tetragonal BaBiSe₂F in P4/nmm, +0.5% uniaxial strain along [110]
functional: GLLB-SC
electron effective mass m*: 0.18 m₀

greenockite (CdS), -0.5% uniaxial strain along [1-100]
functional: PBEsol+D3(BJ)
electron effective mass m*: 0.11 m₀
experimental value: unstrained CdS (P63mc): electron mass 0.2 m_e (300 K)

trigonal In₃Al₂BP₆ in P3m1, at 3 GPa
functional: HSE
mean atomic volume: 20.8 Å³ per atom

rhombohedral WB₂ in R-3m
functional: HSE
calculated bandgap: 0.00 eV
experimental value: WB2 (P63/mmc): band gap 0 eV (metallic, no gap)

trigonal TaSiGe in P3₁12, -0.8% uniaxial strain along [0001]
functional: HSE
DOS near EF (about ±0.2 eV): 0.280 states/eV per atom
E_strain: 1.384 meV/atom
longitudinal stress in uniaxial tension (+) or compression (−): -3.764 GPa

C4Cl4S3 in P-1
functional: HSE06+D3(BJ)
enthalpy of formation: 0.00 eV atom⁻¹

trigonal BaAl₂V₂O₈ in P-3, on the lattice of BaAl2Zr2O8
functional: revPBE0
magnetic moment: 0.15 Bohr magnetons per atom

tetragonal Nb₅Se₄ in I4/m, +2.25% shear strain between [001] and [100]
functional: mBEEF
calculated bandgap: 0.00 eV
experimental value: unstrained Nb5Se4 (I4/m): band gap 0 eV (a metal, no gap)

monoclinic Pb₄Sn₃S₆Se in Cm
functional: HSE
calculated minimum direct energy gap: 0.233 eV

orthorhombic AgGaTeS in I2₁2₁2₁
functional: GGA-PBEsol
remark: without LO-TO splitting
maximum zone-center phonon frequency (no LO-TO splitting): 312 cm-1

orthorhombic SrHgGeSe₄ in Ama2, at 3 GPa
functional: r2SCAN0
calculated minimum direct energy gap: 2.792 eV
experimental value: SrHgGeSe4 (Ama2) at ambient pressure: optical gap 2.42 eV (at an unstated temperature)

monoclinic Rh₂FeSe₆ in C2/m
functional: PET-OMat-S (machine-learned potential)
compression modulus: 95 GPa

tetragonal AlO in P4₁2₁2, on the lattice of GaO
functional: r²SCAN
elastic Debye temperature θD: 593.9 K

trigonal MgLaNi₂Ga₂ in P-3m1, +0.8% biaxial strain in the (0001) plane
functional: vdW-DF3-opt2
mean atomic volume: 17.9 Å³ per atom

RhPd in I41/amd, +2% uniaxial strain along [001]
functional: LAK
calculated bandgap: 0.00 eV

tetragonal CsSn₂Br₅ in I4/mcm
functional: GGA-PBEsol
remark: doubtful
electron effective mass m*: 0.40 m₀

Mg4La2AuAg in Amm2
functional: GGA-PBEsol
mean atomic volume: 24.2 Å³ per atom

orthorhombic PdSn₃ in Pmmn, +1% biaxial strain in the (001) plane
functional: r²SCAN
E_strain: 1.148 meV/atom
average in-plane stress (σxx + σyy)/2 (tensile > 0): 0.705 GPa

trigonal VPt₂SSe₅ in P3m1
functional: r2SCAN+rVV10
enthalpy of formation: -0.57 eV atom⁻¹

monoclinic Cs₄Pd₂Te₃Se in C2/m, Cm order with 0% unlike pairs
functional: AM05
remark: doubtful: it includes the strain energy of another functional's geometry
relative energy vs. Pm ordering: 1.719 meV/atom

orthorhombic Mo₂NiPt in Pmm2, at 2 GPa
functional: HSE03+SOC
calculated bandgap: 0.00 eV

monoclinic C₄H₃N₃ in Pc, +1.5% uniaxial strain along [001]
functional: DFT-LDA
calculated minimum direct energy gap: 4.410 eV

hexagonal TiIrGa in P6₃/mmc
functional: PBEsol+DMFT
largest long-lived d-shell local moment in the paramagnetic state: 0.186 μ_B
maximum equal-time d-shell moment: 1.572 μ_B
ratio of the quasiparticle effective mass to the band mass: 1.165

monoclinic BaMgAg₂Au₃ in C2
functional: MACE-MPA-0 (machine-learned potential)
enthalpy of formation: -0.44 eV atom⁻¹

monoclinic C₅H₄N₂O₂ in P2₁/m
functional: r2SCAN+D3(BJ)
remark: without LO-TO splitting
maximum zone-center phonon frequency (no LO-TO splitting): 3244 cm-1

cubic LaAu₅ in F-43m
functional: GGA-PBEsol
wavenumber of the lowest-lying optical phonon at the Brillouin zone centre (negative if imaginary): 34.73 cm-1

hexagonal NbFeSb in P6₃mc
functional: SevenNet-0 (machine-learned potential)
enthalpy of formation: -0.14 eV atom⁻¹

antiperovskite Ni₃GaC
functional: RPA@r2SCAN
enthalpy of formation: -0.04 eV atom⁻¹

La2InGaC2O2 in P3m1
functional: r²SCAN
directional harmonic mean hole mass ⟨1/mh*⟩⁻¹: 0.750 m₀
VRH shear modulus G: 60.95 GPa
isotropic Young's modulus in the Voigt–Reuss–Hill (VRH) scheme: 157.4 GPa
c11: 212.1 GPa
c12: 87.16 GPa

orthorhombic Hf₄Ti₂SiGe₃ in Amm2
functional: r²SCAN
longest Ge bond length in the first coordination shell: 2.835 Å

MgGa2SnN4 in Amm2
functional: r²SCAN
median optical excitation energy: 6.693 eV
relative energy vs. I-42m ordering: 63.45 meV/atom

monoclinic ordered Ge₀.₇₅Si₀.₂₅ in P2₁/m, +2% biaxial strain in the (001) plane
functional: r²SCAN
mean atomic volume: 22.8 Å³ per atom